DFT results

[WC] Ni (Fm-3m): bulk modulus = 211 GPa; vs measured: bulk modulus 190 GPa (polycrystal, 300 K)
[HSE06@PBE] M'-TaYO4 (P2/c), +3% biaxial strain in the (100) plane: theoretical direct band gap = 6.268 eV; vs measured: unstrained TaYO4 (C2/c): band gap 5.0 eV (transmittance)
[PBEsol] InCaRbP2 (P-4m2), +2.4% biaxial strain in the (001) plane: volume per atom = 34.4 Å³/atom
[PBE] In (Pm-3m): volume per atom = 29.0 Å³/atom; vs measured: In (I4/mmm): volume 26.14 Å³/atom (diffraction)
[rev-vdW-DF2] ReAg2Cl6 (R-3), -2.4% biaxial strain in the (0001) plane: volume per atom = 22.2 Å³/atom; vs measured: unstrained ReAg2Cl6 (R-3): volume 23.19 Å³/atom (293 K, diffraction)
[PBEsol] GeSi4 (R3m), +1.12% shear strain between [11-20] and [1-100]: mean distance to the closest neighbouring atom = 2.358 angstrom, distance from germanium to the closest atom in its first coordination shell = 2.377 angstrom, first-shell Ge bond distance (max.) = 2.401 angstrom
[PBE] elpasolite Cs2LiLaCl6 (Fm-3m): ρ_calc = 3.252 g/cm3, mean distance to the closest neighbouring atom = 2.894 angstrom, lattice parameter along the a axis = 10.84 angstrom, average distance from the La site to its 6 nearest neighbors = 2.781 angstrom; vs measured: a = 10.724 Å (elpasolite (cubic K2NaAlF6 type), powder X-ray diffraction); Cs2LiLaCl6 (elpasolite, Fm-3m): density 3.3 g/cm³ (single crystal, Ce-doped)
[PET-OMat-S (machine-learned potential)] ZrHf5Sc2N2 (Amm2), -1.5% biaxial strain in the (100) plane: volume per atom = 18.3 Å³/atom
[HSE06] cubic perovskite TiBaO3, +3% biaxial strain in the (001) plane: theoretical band gap E_g = 2.86 eV; vs measured: unstrained TiBaO3 (Pm-3m): band gap 3.41 eV (thermal gap from high-temperature equilibrium conductivity (above 600 C), conductivity minimum vs PO2)
[PBEsol+D3(BJ)] AlIn3O6 (R3), +4.5% shear strain between [11-20] and [0001]: theoretical direct band gap = 1.573 eV
[r2SCAN] SrNa2GeS4 (I-42m), +3% uniaxial strain along [001]: average transverse strain = -0.848 %
[GFN1-xTB (tight binding)] SiGe (Pmma), +3.6% uniaxial strain along [001], other dimensions held (remark: without LO-TO splitting): maximum zone-center phonon frequency (no LO-TO splitting) = 399 cm-1; vs measured: Si0.5Ge0.5 (diamond-type random alloy, Fd-3m): highest zone-centre phonon 490 cm⁻¹ (film, 300 K, Raman scattering)